Computed values

| formula | space group | system | theory | remark | result | measured |
|---|---|---|---|---|---|---|
| Fe4PtPdNi2 | #65 | under 10 GPa pressure | PBEsol | - | first-shell Pt bond distance (max.) 2.580 angstrom; volume change -4.089 % | - |
| Ba2GeTe3 | #164 | - | PBEsol | - | formation energy per atom -1.11 eV per atom | - |
| K4Cd4As2BiSb | #107 | - | PBEsol | without LO-TO splitting | top zone-centre optical mode 158 cm-1 | - |
| IrSn2 | #225 | (001) in-plane biaxial strain of +1.6% | r2SCAN | - | electronic density of states near the Fermi level (within about 0.2 eV) 0.415 states/eV per atom; Fermi-surface average of v_F 7.770 10⁵ m/s; elastic strain energy 5.327 meV/atom; average in-plane stress (tensile positive) 2.643 GPa | - |
| Ta5W4Ni | #123 | - | LDA (VWN) | - | electronic density of states near the Fermi level (within about 0.2 eV) 0.848 states/eV per atom | - |
| Pd2SnS6 | C2/m | - | HSE06+D3(BJ) | doubtful: it includes the strain energy of another functional's geometry | formation energy per atom -0.38 eV per atom | - |
| ScIrNiGa | P63mc | - | HSE06 | doubtful: it includes the strain energy of another functional's geometry | formation energy per atom -0.72 eV per atom | - |
| SrGa2P2 | #194 | - | r2SCAN | - | formation energy per atom -0.78 eV per atom | - |
| PdCu2Sn4 | R-3m | - | PET-OMat-S (machine-learned potential) | - | K_0 79 GPa | - |
| Mn2CoN | #187 | - | PBEsol | - | atomic volume 9.0 Å3/atom | - |
| Sc2Zr3Co2 | #12 | - | PET-OMat-S (machine-learned potential) | - | K_0 86 GPa | - |
| Ti7Bi | I4/mmm | - | rVV10 | - | electronic density of states near the Fermi level (within about 0.2 eV) 1.386 states/eV per atom | - |
| Ar | Fm-3m | at 2 GPa | r²SCAN+D3(BJ) | - | ΔH relative to BCC -11.67 meV/atom | - |
| Sn2MnSe3S3 | #8 | - | rVV10 | - | lowest ω_opt(Γ) (< 0 if imaginary) 45.29 cm-1 | - |
| Ag4TeO5 | I4/m | - | PET-OMAD-S (machine-learned potential) | - | C44 31.96 GPa; Poisson's ratio from the Hill-averaged bulk and shear moduli 0.347; polycrystalline longitudinal sound velocity 4.170 km s⁻¹; transverse wave speed c_T in a polycrystalline solid 2.019 km s⁻¹; Debye temperature from elastic constants 282.8 K | - |
| BaCdSb2 | #129 | - | PBEsol | - | lowest ω_opt(Γ) (< 0 if imaginary) -98.87 cm-1 | - |
| Sc4In3N7 | I4mm | - | vdW-DF-C09 | doubtful: it includes the strain energy of another functional's geometry | formation energy per atom -1.42 eV per atom | - |
| Cd4Hg6TeS3Se6 | Pm | - | PBEsol | - | atomic volume 28.2 Å3/atom | - |
| Ba2FePtO6 | #225 | biaxially strained by +1.6% in the (110) plane, cell otherwise fixed | MACE-MPA-0 (machine-learned potential) | - | elastic strain energy 6.915 meV/atom; average in-plane stress (tensile positive) 4.911 GPa | - |
| BaCuGa3 | I4mm | +2.4% biaxial strain in the (001) plane, other dimensions held | PBEsol | - | theoretical energy band gap 0.00 eV | - |
| TiVB2 | #26 | under 5 GPa pressure | BEEF-vdW | - | electronic density of states near the Fermi level (within about 0.2 eV) 0.437 states/eV per atom | - |
| RuCo6Ag3 | P3m1 | - | TM | - | magnetization M 0.95 μB per atom | - |
| HfZrTa2NbC5 | #44 | (001) in-plane biaxial strain of +1.5% | PET-OMAD-S (machine-learned potential) | - | atomic volume 11.7 Å3/atom | - |
| W2Si3C5 | #44 | +3% uniaxial deformation along [010] | HSE06 | doubtful: the cells may differ in a second way, such as a distortion that only some of them made, so their differences needn't come from the stated change | electronic density of states near the Fermi level (within about 0.2 eV) 0.204 states/eV per atom | - |
| ordered ZrS0.2Se1.8 | #156 | under 3 GPa pressure | HISS | - | theoretical energy band gap 0.87 eV | - |
| WCo4Rh4 | #8 | (100) in-plane biaxial strain of +2% | r2SCAN | - | electronic density of states near the Fermi level (within about 0.2 eV) 1.001 states/eV per atom; spin polarization near the Fermi level -44.61 %; maximum local spin moment 1.978 μ_B | - |
| ScPd4ZnGa2 | #123 | 100% unlike-species pairs, P4/mmm ordering | r2SCAN | - | a-axis length 4.445 angstrom; c-axis length 6.117 angstrom; crystallographic density D_x 9.281 g cm⁻³; nearest-neighbor distance averaged over all atoms 2.679 angstrom | - |
| TaWTi2C4 | #12 | - | r2SCAN | - | electronic density of states near the Fermi level (within about 0.2 eV) 0.331 states/eV per atom | - |
| chalcopyrite CdGeP2 | - | (110) in-plane biaxial strain of +1.6% | HSE06 | - | atomic volume 23.0 Å3/atom | unstrained CdGeP2 (I-42d): volume 22.15 Å³/atom (diffraction) |
| Ba5CuZn4 | #123 | - | PBEsol | - | electronic density of states near the Fermi level (within about 0.2 eV) 0.868 states/eV per atom; modulus of rigidity (Hill average) 14.60 GPa; modulus of elasticity (Hill average) 36.70 GPa; C11 39.03 GPa; C12 16.84 GPa; C13 18.76 GPa | - |
| Co2PtNi8 | #12 | - | optPBE-vdW | - | magnetization M 0.78 μB per atom | - |
| Si2CO6 | C2 | +1.5% biaxial strain in the (001) plane, other dimensions held | PBEsol | without LO-TO splitting | top zone-centre optical mode 1158 cm-1 | - |